According to PBE, a neutral Sc vacancy in cubic Laves phase Co2Sc (supercell of 24 atoms) has a density of electronic states g(E) within roughly 0.4 eV on either side of the Fermi level of 1.171 states/eV per atom, a spin polarization around the Fermi energy of -55.73 % and a largest atomic spin magnetic moment of 1.496 μB. According to WC, a (010)-oriented surface of FeB4 (iron tetraboride) in Pnnm (5.3 Å thick) has a magnetization M of 0.09 Bohr magnetons per atom. At the HSE06@PBE level, the (11-20) PdK2C2 surface in P-3m1 (5.2 Å thick) shows a calculated direct band gap of 1.843 eV. In experiments on bulk PdK2C2 (P-3m1), the smallest direct gap is 2.55 eV (powder, diffuse reflectance). At the PBE level, N-site Si (4-fold site) in TiHgN2 in P3m1 (1 out of 18) shows a lattice parameter a of 3.507 angstrom, a unit-cell edge length c of 5.750 angstrom, an average distance from the dopant site to its 4 nearest neighbors of 2.500 angstrom and a change in average atomic volume of 4.187 %.